Computed values

With HISS, we obtain for interstitial H atom in the vicinity of the a-HfO2/a-In2O3 interface (3.0 Å from interface 2 in a-HfO2, bonded to 1 O for q = +1 and to 3 Hf for q = -1) (remark: one site in one model; shallow levels aren't counted) an equilibrium charge state over the entire bandgap of amorphous In2O3 of 1 e.
With r2SCAN-D4//rev-vdW-DF2, we obtain for solid La2(C4H14NSi2)6 (C4H14NSi2 has SMILES C[SiH](C)[N-][SiH](C)C) (molecular crystal, space group P-1, Z = 2 in the primitive cell) (remark: the same calculation in rev-vdW-DF2 missed its lab check on differences between like compounds; melting and decomposition are ignored; this method overstates metal-organics' vapor pressures, on average over tenfold) a log10 of the vapor pressure in Pa at 25 °C of -4.1, a log10 of the vapor pressure in Pa at 125 °C of 2.5, a log10 of the vapor pressure in Pa at 175 °C of 4.8, a log10 of the vapor pressure in Pa at 225 °C of 6.5 and a solid–vapour equilibrium temperature at 1 Torr of 390 K.
Calculations on gaseous SiBr4⁻ (doublet, anion of: silicon tetrabromide) with ωB97X-D3(BJ) yield a Hirshfeld partial charge on silicon of 0.12 e, an algebraically smallest Hirshfeld charge of an individual bromine atom of -0.34 e, a highest q_Hirshfeld among the Br atoms of -0.22 e, a net Hirshfeld spin population at the Si site of 0.43, a min. Hirshfeld spin on one Br atom of 0.05 and a maximum Hirshfeld spin population on a single Br atom of 0.23.
With HSE06, we obtain for Ba on Al's site in wurtzite AlN (space group P63mc) (remark: not checked against measurements) an emission linewidth at 300 K for electron capture by the 0 charge state of 0.61 eV.
With PBEsol on r2SCAN geometries, we obtain for N1 Ti1 (space group No. 225) an E_f of -1.93 eV per atom. Measurements on N1 Ti1 (Fm-3m) find a formation enthalpy of -338.1 kJ/mol (298 K).
Calculations on polar orthorhombic (Pca21) ZrO2 with Ce on 6.25% of the cation sites (stress-free, one quasi-random Zr30Ce2O64 cell, uniform polarization reversal with oxygen crossing the cation planes, through Pbcm) with r2SCAN+rVV10 yield an average anion displacement during polarization switching, measured against the cations of 0.720 angstrom and an effective charge of an anion over its travel of -2.03 e.
Calculations on HfSi (space group Pnma) (0.2 at.% excess Hf) with RPBE + transition-state theory with r2SCAN vibrations (remark: the same calculation in r2SCAN missed its lab check on diffusion in compounds; a lower path may exist) yield an E_a(D_f.u., ∥ c, 300 °C) for net transport of whole formula units, non-tracer of 3.19 eV, a log10 D_c of whole formula units (D_c in cm²/s, net transport along c, not tracer) at 100 °C of -48.0, a log10 D_c of whole formula units (D_c in cm²/s, net transport along c, not tracer) at 300 °C of -32.5 and a log10 D_c of whole formula units (D_c in cm²/s, net transport along c, not tracer) at 400 °C of -28.4.
With r2SCAN+rVV10//rev-vdW-DF2, we obtain for Mo(NH)I3* dissociation to MoI3* + NH* on β-Mo2N(001) (Mo/N termination) (remark: this method puts whole depositions too far uphill; the program warned about an electronic state) a reaction energy at infinite separation of the adsorbed species of 0.44 eV.
With rev-vdW-DF2//r2SCAN+rVV10, we obtain for the reaction [S]* + Zr(NMe2)4 → NMe2* + [S]Zr(NMe2)3* (Zr(NMe2)4 = tetrakis(dimethylamido)zirconium) at a full inhibitor layer of butanethiol (bound by BuSH → C4H9* + S* + ½ H2; 2.7 per nm²) on clean W(110) (supercell area of 1.48 nm²) (remark: not checked against measurements) a reaction energy with the products still adsorbed, referenced to the separated reactants of -0.12 eV and a reaction energy from the separated reactants to the separated products of 4.01 eV.
Calculations on the reaction O-H* + Ru(tmm)(CO)3 → O-Ru(CO)3(tmm·H)* (Ru(tmm)(CO)3 = tricarbonyl(trimethylenemethane)ruthenium) at a full inhibitor layer of (tert-butyl)(dimethylamino)dimethylsilane (bound by SiMe2(tBu)(NMe2) + H* → SiC6H15* + C2H7N; 2.1 per nm²), less one molecule per cell, on a-SiO2 (4.1 OH/nm²) (supercell area of 1.45 nm²) with HSE06-D3(BJ)//r2SCAN+rVV10 (remark: not checked against measurements; from a constrained structure, not a true saddle; one patch of a glass that a learned potential made; the slab has a lower form) yield a saddle-point energy relative to the isolated reactants of 0.63 eV, a transition-state energy relative to the adsorbed state of 1.31 eV and a ΔE‡ shift of the TS level by the inhibitor (inhibited − uninhibited, best site on each) of 0.51 eV.
With r2SCAN+rVV10, we obtain for a surface Al atom (bonded to 5 O; 1.6 Å below the adsorbate-free surface's top heavy atom) beside reacted NbCl5 (split into Cl4Nb (on Al and O) and Cl (on Al)) on pristine (0001) facet of α-phase Al2O3 (surface coverage 0.73 nm⁻²) (remark: other products may be lower) a shortest Al–O bond of 1.77 angstrom and a longest Al–O bond length of 1.99 angstrom.
Calculations on HCOO adsorbed on Mo(110) precovered with 7.1 F per nm² (1.12 nm² cell) with optB88-vdW//rev-vdW-DF2 (remark: the same calculation in rev-vdW-DF2 missed its lab check on clean surfaces; the layer rearranges into a higher form than its reference, and a lower one may exist) yield a formation energy w.r.t. H2O(g) + CH4(g) + H2(g) of 0.20 eV and a ΔE_ads relative to the clean surface (positive = weaker adsorption) of 0.45 eV.
Calculations on an O atom (neighbours Zn at 1.90 Å (which has 3 O), In at 2.08 Å (5 O), In at 2.12 Å (6 O); 2.55 Å from the defect) at interstitial H (charge 0; as H on metal; nearest metals Zn at 1.7 Å, Zn at 2.0 Å, Ga at 2.7 Å, Zn at 2.9 Å and In at 3.2 Å) in amorphous InGaZnO4 with r²SCAN (remark: a learned potential made the glass; this form is never the stable one in HSE06) yield a local s spin magnetization inside the PAW sphere of 0.003 electrons and a l = 1 projected spin population in the atom's PAW augmentation sphere of 0.098 electrons.
With rev-vdW-DF2, we obtain for surface-bound CO on silicon-terminated tetragonal MoSi2(112) (remark: this method missed its lab check) an adsorption energy (negative values indicate binding) of -0.76 eV and a formation energy w.r.t. CH4(g) + H2O(g) + H2(g) of 1.99 eV.
Calculations on perovskite SrTiO3 with 1 Cd for Sr in 4 formula units (stress-free, space group Cm, pseudocubic axes a ≤ b ≤ c, single domain at 0 K and fixed strain) with r2SCAN+rVV10 with PBEsol's Born charges and ε∞ (remark: this method missed its lab check; functionals disagree on how polar it is; the cell is polar, so this may be a frozen ferroelectric's response; omits the quantum motion that keeps real SrTiO3 non-polar) yield a differential permittivity along a averaged over fields from −1 to +1 MV/cm of 225, a change in a-axis polarization from 0 to 1 MV/cm of 19.81 μC cm⁻² and an energy storage density (ESD) for a field of 1 MV/cm parallel to a of 5.60 J/cm³.
Calculations on wet-chemical oxidation by aqueous HO2⁻ of the Si-H bond in Si(OH)3-H (microsolvated by 3 additional H2O, c(etchant) = 1 mol/L, oxidation in multiple steps) with r2SCAN-D4/SMD//B3LYP-D4 (remark: this method missed its lab check; the change with temperature is unreliable) yield a log10 of the per-bond transition state theory rate in s⁻¹ at 80 °C in 1 M etchant of 8.6.
With ωB97X-D3(BJ), we obtain for gaseous TeF (name: tellurium monofluoride) a Hirshfeld partial charge on tellurium of 0.22 e, a Hirshfeld partial charge on fluorine of -0.22 e, a net Hirshfeld spin population at the Te site of 0.93 and a net Hirshfeld spin population at the F site of 0.07.
With r²SCAN, we obtain for an In atom (with a share of the trapped electrons; neighbours O at 2.11, 2.13, 2.14, 2.22 and 2.39 Å; nearest metal In at 2.99 Å; 2.27 Å from the defect) at an O vacancy (charge 0; the missing O was bonded to 3 In and 1 Zn; nearest metals In at 1.9 Å, In at 2.2 Å, Zn at 2.3 Å, In at 2.3 Å and Zn at 3.2 Å) in amorphous In-Ga-Zn oxide (In:Ga:Zn = 4:2:3) (remark: not checked against measurements; a learned potential made the glass; it may ionize in a larger cell; with the core hole its sign may differ) an initial-state chemical shift of the In 1s binding energy from its mean in the defect-free film of 0.36 eV and an initial-state indium 1s core-electron binding energy minus that of the same atom without the defect of 0.32 eV.
Calculations on a pseudomorphic Pt overlayer on clean MgO(100) with r2SCAN+rVV10 (remark: this method missed its lab check on wetting) yield an energy cost per film atom of growing monolayer 1 from strain-free bulk metal (negative when wetting is favoured) of 2.09 eV, an energy change per atom on transferring metal from its unstrained bulk to monolayer 2 of 0.14 eV, an energy change per atom on transferring metal from its unstrained bulk to monolayer 3 of 0.03 eV, a change in surface energy on adding the first monolayer, relative to the bulk metal of 3.80 J/m2 and a mean adatom binding energy in the first ML, gas-phase atom reference (positive = bound) of 4.02 eV.
Calculations on Al1 Ru1 (space group No. 221) (compressive loading in the [100] direction, uniaxial stress state) with r²SCAN yield an energy increase ΔE over the unstrained state at 12% compressive strain of 212.7 meV per atom, an energy increase ΔE over the unstrained state at 14% compressive strain of 310.3 meV per atom and an energy increase ΔE over the unstrained state at 16% compressive strain of 431.7 meV per atom.
With RPBE on r2SCAN geometries, we obtain for one impact of a neutral 5 eV H atom on (2×1)-reconstructed silicon (100) surface with one fluorine atom bonded to each dimer atom (incident along the normal, on a line that passes 1.31 Å from Si 2.5 Å below the top and 0.63 Å from Si 3.9 Å below the top, slab at 0 K, at the moment of the greatest force on the projectile) (remark: not checked against measurements; one trajectory, not a mean) a potential energy with respect to the substrate at rest and the projectile at infinite separation of 4.52 eV.
With HSE06 ΔSCF on r2SCAN+rVV10 geometries, we obtain for a Si atom (bonded to 2 H and 2 I, and to N of the surface) of intact adsorbed SiH2I2 on β-Si3N4 (0001) facet functionalized with NH2 at 6.0/nm² and NH at 6.0/nm² (surface coverage 0.67 nm⁻²) (remark: its lab check passed, but had no case like this) a Si 2p3/2 binding energy (referenced to the vacuum level of the adsorbate-free surface, calibrated to one measured line) of 105.32 eV and a Si 2p3/2 relative binding energy (substrate line set to zero) of 0.64 eV.
With scalar-relativistic r2SCAN, we obtain for a single gas-phase pair of neutral P and I atoms (for the lowest-energy unrestricted determinant found) a net number of unpaired electrons at 1.2 Å of 2, a net number of unpaired electrons at 1.3 Å of 2, a net number of unpaired electrons at 1.4 Å of 2, a net number of unpaired electrons at 1.5 Å of 2, a net number of unpaired electrons at 1.6 Å of 2 and a net number of unpaired electrons at 1.8 Å of 2.
With r²SCAN, we obtain for the coherent twin on (111) whose composition plane is a cation layer in Pb1 S1 (space group No. 225) an expansion normal to the fault plane of 0.134 angstrom.
With r2SCAN + Landauer transport, we obtain for the Σ99 (771)[1-10] symmetric tilt grain boundary in fcc Rh (remark: this method missed its lab check; a lower structure may exist) a resistance–area product (RA) of 0.374 fΩ m², a 1 − T̄ (T̄ = mean electron transmission probability) of 46.4 % and an area-normalized Landauer conductance of 1.240 ×10¹⁵ S/m².
Calculations on a Na interstitial in t-HfO2 with HSE06 (remark: this charge state isn't settled) yield a distance between Na and its nearest neighbor O in the -1 charge state of 2.12 angstrom.
Calculations on the elementary step CH3CH(CH3)NCHCHNC(CH)CH3* → CH3C(CH)NCHCHNC(CH3)CH3* + H* at the Al/Ni-terminated (110) surface of NiAl with rev-vdW-DF2 yield a transition-state C–H bond length for the bond being broken of 1.79 angstrom, an abs(ν_imag) at the TS, rigid slab of 394 cm⁻¹, a net QTAIM charge on the adsorbate in the transition state of -1.94 e and a zero-point energy correction to the forward activation energy of -0.16 eV.
Calculations on the gas-phase reaction Bi(NMe2)3 → BiH(NMe2)2 + MeN=CH2 with ωB97M(2)//PBE0-D3(BJ) (remark: not checked against measurements) yield an enthalpy of activation, ΔH‡, at T = 298 K for one step of 211.8 kJ/mol.
Calculations on PF2 adsorbed on Al/Ir-terminated IrAl(110) with optB88-vdW//rev-vdW-DF2 (remark: the same calculation in rev-vdW-DF2 missed its lab check) yield a formation energy w.r.t. HF(g) + PH3(g) + H2(g) of -2.84 eV.
With PBEsol, we obtain for vacancy-mediated Nb diffusion on the Co sublattice in α-Co (path: the lowest for long-range travel) a migration energy barrier of 1.27 eV.
With PBEsol, we obtain for the band of the rock of CH3 bonded to Si (the highest in wavenumber of 3 such; 3 modes per cell) at the reacting site after the step O-H* + SiMe3(NMe2) → O-SiMe3* + HNMe2 on hydroxylated m-ZrO2(-111) with 4.5 bridging OH/nm² (simulation cell of 1.3 nm²) (remark: such values missed their lab check in r2SCAN+rVV10; the product may have lower forms) an intensity-weighted average harmonic wavenumber of 827 cm⁻¹.
With CCSD(T)//ωB97X-D3(BJ), we obtain for the gas-phase dissociative ionization e⁻ + SnHBr2 → SnHBr⁺ + Br + 2 e⁻ (remark: not checked against measurements) a 0 K thermochemical limit for the reaction of 10.85 eV.